PbSi5C6 (C222) by r2SCAN => compression modulus 202 GPa
LiNbPtZn (F$\bar{4}$3m) by PBEsol => compression modulus 166 GPa
I$_{2}$S$_{2}$Sn$_{3}$ (C2/m) by r2SCAN+rVV10 => calculated VBM–CBM gap 0.84 eV
CaI$_{6}$Pb$_{2}$ (C2/m) by r2SCAN+rVV10 => hole effective mass (harmonic mean over directions) 0.772 m₀
Y3Au2 (Cmmm) by PET-OMAD-S (machine-learned potential) => compression modulus 61 GPa
RbKTl2BrCl3 (Pm) by PBEsol => formation enthalpy -1.45 eV/atom
Sc$_{2}$Se$_{2}$Te (Immm), (100) biaxial strain, ε = +1.5% by AM05 => strain energy 3.724 meV per atom, mean in-plane stress (negative in compression) 1.488 GPa
AgAsO$_{3}$ (C2/m) by HSE06 => calculated smallest valence-to-conduction band gap at the same k-point 1.956 eV
wurtzite InAs (P63mc) by LAK => calculated smallest valence-to-conduction band gap at the same k-point 0.260 eV; vs experimental value: InAs (wurtzite, P63mc): band gap 0.44 eV (nanostructure, 300 K, polarized photocurrent spectroscopy)
CdMg$_{2}$O$_{8}$Pt$_{2}$Zn (Imm2), -1% axial strain in the [010] direction by PBEsol (remark: doubtful) => ε$_{s}$ 10.3
Ba$_{2}$GeZn (Amm2) by PBEsol => compression modulus 25 GPa
BaCa$_{4}$Cd (P4/mmm) by LDA => density of states within about 0.4 eV of the Fermi energy 1.225 states/eV per atom
BiGa$_{2}$Sr (P4/mmm) by WC (remark: doubtful) => mean Fermi speed 5.836 10⁵ m/s
Ti6Al3C2N (Cm), +2.4% biaxial strain in the (010) plane by AM05 => density of states within about 0.4 eV of the Fermi energy 0.470 states/eV per atom, strain energy 16.42 meV per atom, mean in-plane stress (negative in compression) 7.690 GPa
Ga5NAs4 (I-4m2) by PET-MAD-S 1.6 (machine-learned potential) => shear modulus (VRH average) 49.53 GPa, Hill-averaged Young's modulus 122.8 GPa, elastic modulus C$_{11}$ 151.4 GPa, elastic modulus C$_{12}$ 32.35 GPa, elastic modulus C$_{13}$ 54.23 GPa, elastic modulus C$_{33}$ 122.8 GPa
BiF$_{8}$MgSb (Cm) by r2SCAN+D3(BJ) (remark: without LO-TO splitting) => maximum zone-center phonon frequency (no LO-TO splitting) 545 cm⁻¹
Cd$_{4}$Hg$_{2}$S$_{3}$Se$_{3}$ (Cm) by HISS => electron effective mass 0.13 m₀
RbS$_{2}$Tl (P$\bar{6}$m2) by PBEsol => calculated VBM–CBM gap 1.20 eV
Ba5Sb2OS (P4/mmm) by AM05 => θ$_{D}$ from elastic constants 211.2 K
F$_{2}$Mn$_{2}$OSr$_{2}$Te$_{2}$ (I4/mmm), -1.5% axial strain in the [110] direction by PBEsol => volume 19.1 Å³/atom
CLa$_{4}$S$_{2}$ (Cmmm) by HSE06 => calculated VBM–CBM gap 0.00 eV
Au$_{4}$CuMg$_{2}$ (I4/mmm) by PBEsol => electrical resistivity at 300 K 6.7 μΩ-cm
Cs$_{2}$F$_{4}$InRb (P2/m) by PBEsol => formation enthalpy -2.35 eV/atom
BaF$_{2}$Mg (R$\bar{3}$m) by PBEsol => lowest zone-centre optic mode frequency (negative when imaginary) 84.77 cm⁻¹